Simulation summary

With DFT (PBEsol), we obtain for MnZnTe2 (R-3m) (+1.6% uniaxial strain along [0001]) an a of 3.865 angstrom, a lattice constant c of 20.57 angstrom, a D_calc of 7.030 g/cm3, an average nearest-neighbor distance of 2.783 angstrom, a minimum first-shell distance around Mn of 2.751 angstrom and a maximum first-shell Mn–neighbour separation r_max of 2.751 angstrom.

Calculations on Cu2GaIr (No. 225) (at 5 GPa) with DFT (PBEsol) yield a volume of 13 Å³ per atom.

Calculations on PHF2 (P212121) (-2% biaxial strain in the (001) plane) with r²SCAN+D3(BJ) (remark: doubtful) yield an electron effective mass m* of 0.72 m0.

Calculations on Al8As5P3 (No. 6) (-2.4% uniaxial strain along [001]) with GFN1-xTB (tight binding) yield a volume of 21 Å³ per atom.

Calculations on AlN5Sc4 (No. 166) with PET-MAD-S 1.6 (machine-learned potential) yield a lowest Γ-point phonon frequency excluding acoustic modes (imaginary reported as negative) of 134.9 1/cm.

Calculations on AlB4GaMn4 (No. 12) (+1.5% biaxial strain in the (010) plane) with CHGNet 0.3.0 (machine-learned potential) yield an energy relative to the unstrained structure of 2.895 meV/atom and a mean biaxial stress (tension positive) of 3.046 GPa.

With DFT (PBEsol), we obtain for Mo5N8Ti3 (No. 25) (remark: doubtful: it includes the strain energy of another functional's geometry) a ΔEf of -1.1 eV per atom.

With optB88-vdW, we obtain for Se3TeW2 (No. 44) (-0.5% biaxial strain in the (010) plane) a calculated energy gap of 0.8 eV.

With DFT (PBEsol), we obtain for B11 AgZr (No. 129) (-0.5% biaxial strain in the (100) plane) a lowest Γ-point phonon frequency excluding acoustic modes (imaginary reported as negative) of 128.9 1/cm.

With PET-OMAD-S (machine-learned potential), we obtain for rutile O2Sn (No. 136) a single-crystal elastic constant C44 of 87.45 GPa, a ν_VRH of 0.343, a polycrystalline longitudinal elastic wave velocity vl of 6.250 km s⁻¹, a S-wave velocity of the polycrystalline material of 3.055 km s⁻¹ and a Debye temperature from elastic wave velocities of 444.0 K. Measurements on it find a C44 of 103 GPa (single crystal, ultrasonic pulse superposition), a Poisson's ratio of 0.294 (rutile, 298 K, Hill average from single-crystal constants, ultrasonic pulse), a longitudinal speed of sound of 7.05 km/s, a transverse speed of sound of 3.818 km/s (rutile, 298 K, Hill average from single-crystal constants, ultrasonic pulse) and a Debye temperature of 563 K (rutile).

With SCAN, we obtain for N2WZr (No. 174) (-2% biaxial strain in the (0001) plane) a density of states within about 0.4 eV of the Fermi energy of 0.152 states/eV per atom.

Calculations on ilmenite-type GeMgO3 (No. 148) (+0.75% uniaxial strain along [11-20]) with HSE06@PBE yield a calculated energy gap of 6.0 eV. When unstrained GeMgO3 (Pbca) is measured, the optical gap is 5.68 eV (polycrystal, 295 K, diffuse reflectance).

With EAM (force field), we obtain for gamma′-Ni3Al (Pm-3m) (at 16 GPa) a volume of 10 Å³ per atom.

With PBE+D3(BJ), we obtain for F4ISb (No. 129) a ΔEf of -1.6 eV per atom.

Calculations on L12 GeNi3 with MS2 yield a volume of 11 Å³ per atom.

Calculations on TiMoRu6 (P-6m2) with DFT (PBEsol) yield a D_calc of 11.30 g/cm3, an average nearest-neighbor distance of 2.655 angstrom, an a of 5.450 angstrom, a lattice constant c of 4.287 angstrom and an average Ti-site bond length (12 nearest neighbors) of 2.687 angstrom.

Calculations on GaAl3O6 (R3) (+2% uniaxial strain along [11-20], other dimensions held) with HSE06@PBE yield a calculated min. direct gap of 6.391 eV. In experiments on GaAl3O6 (alloy, R-3c), the band gap is 7.88 eV (film, XPS energy-loss onset).

With DFT (PBEsol), we obtain for LaLiO6Sn2 (No. 121) a volume of 13 Å³ per atom.

Calculations on CaO6Ru2Sr (No. 121) with SevenNet-0 (machine-learned potential) yield a volume of 12 Å³ per atom.

With HSE06@PBE, we obtain for GeO4Si (No. 150) (P321 order with 62% unlike pairs) a calculated energy gap of 5.8 eV.

With DFT (PBE), we obtain for O6PbSn2Sr (No. 31) (on the lattice of SrPbRu2O6) an average nearest-neighbor distance of 2.108 angstrom and an average Sn-site bond length (6 nearest neighbors) of 2.030 angstrom.

With DFT (PBE), we obtain for BFePd (No. 8) a D_calc of 8.926 g/cm3, an average nearest-neighbor distance of 2.139 angstrom, an a of 7.574 angstrom, a cell parameter along the b axis of 4.568 angstrom, a lattice constant c of 7.445 angstrom and a lattice angle β of the conventional cell of 90.59 °.

Calculations on AsGeNb2 (No. 194) with DFT-LDA (remark: doubtful: it includes the strain energy of another functional's geometry) yield a ΔEf of -0.4 eV per atom.

Calculations on ZrMoS5 (Pm) (at 6 GPa) with DFT (PBE) yield a volume of 21 Å³ per atom.